According to a hydrogen-like model (on r²SCAN's band mass), a silver interstitial defect in ZnBeSi2N4 (space group #82) (remark: a hydrogen-like estimate) has a donor ionization energy of 0.07 eV. At the HSE06+D3 level, BiSiTe3 (space group #162) shows a calculated energy band gap of 0.82 eV. In experiments on BiSiTe3 (R-3), the band gap is 0.25 eV (infrared absorption edge).